DFT results

Calculations on a (11-20)-oriented rhombohedral PdNi surface in #166 (5.4 Å film) with PBEsol yield a magnetic moment of 0.6 μB per atom.
Calculations on tetragonal VCr2O6 in #136 with RPBE yield a magnetic moment of 0.6 μB per atom.
With PBEsol, we obtain for the (111) surface of L12 Fe3Pd in Pm-3m (4.2 Å film) a magnetic moment of 2.2 μB per atom.
With r2SCAN, we obtain for the (100) surface of TiNbO4 in I-4m2 (3.9 Å film) (remark: doubtful) a magnetic moment of 0.0 μB per atom.
Calculations on a (100)-oriented orthorhombic Li2VAlO4 surface in #59 (6.1 Å film) with r2SCAN+D3(BJ)-ATM yield a magnetic moment of 0.2 μB per atom.
Calculations on a sheet of MnZnCl4 in C2/m (2 layers) with r2SCAN+rVV10 yield a magnetic moment of 0.8 μB per atom.
With PW91, we obtain for a thin (111)-oriented layer of Fe3Pt (about 9 Å thick) a magnetic moment of 2.2 μB per atom.
With PBEsol, we obtain for a thin (001)-oriented layer of Co2CuAl (about 8 Å thick (on the ordered crystal's own axes), with Zn for the outermost Al) a magnetic moment of 0.7 μB per atom.
With PBE, we obtain for a (110)-oriented CsCl-type BeCo surface (11.0 Å film) a magnetic moment of 0.3 μB per atom.
Calculations on CsCl-type CoSi in Pm-3m with PBEsol yield a magnetic moment of 0.2 μB per atom.
With LDA, we obtain for the (100) surface of CoFe in Cmmm (4.2 Å film) a magnetic moment of 2.3 μB per atom.
Calculations on a (100)-oriented orthorhombic MnSTe surface in #29 (5.9 Å film) with PBE yield a magnetic moment of 1.0 μB per atom.
With PBE+D3(BJ), we obtain for a nanosheet of monoclinic VSnSSe3 in #8 (2 layers) a magnetic moment of 0.1 μB per atom.
Calculations on trigonal RuCo2 in #164 with LDA yield a magnetic moment of 0.8 μB per atom.
With WC, we obtain for tetragonal Cu6HfFeSb4 in #107 a magnetic moment of 0.2 μB per atom.
In experiments on Ni (Fm-3m), the saturation moment per atom is 0.62 μB (experimental value quoted from the CRC Handbook). Calculations on fcc nickel with PBE yield a magnetic moment of 0.7 μB per atom.
With PBEsol, we obtain for the (100) surface of FePtPd2Ni2 in C2 (6.5 Å film) a magnetic moment of 0.9 μB per atom.
Calculations on the (001) surface of FeCo2 in I4/mmm (5.3 Å film) with LDA yield a magnetic moment of 2.0 μB per atom.
With PBEsol, we obtain for MnReSb8 in P1 a magnetic moment of 0.2 μB per atom.
Calculations on monoclinic VSnS3Se in #11 with LDA yield a magnetic moment of 0.1 μB per atom.
As measured, Fe0.25Co0.25Ni0.25Pd0.25 (alloy, Fm-3m) has a saturation moment per atom of 1.458 μB (50 K, isothermal magnetization curve). Calculations on trigonal NiFePdCo in #157 with r2SCAN yield a magnetic moment of 1.5 μB per atom.
Calculations on a (001)-oriented monoclinic CoPt surface in #10 (19.4 Å film) with PBEsol yield a magnetic moment of 1.1 μB per atom.
Calculations on O3-type sodium chromium disulfide with LDA yield a magnetic moment of 0.8 μB per atom.
Calculations on a (110) film of NiPt (about 8 Å thick ({100} on the underlying cubic axes)) with PBE yield a magnetic moment of 0.5 μB per atom.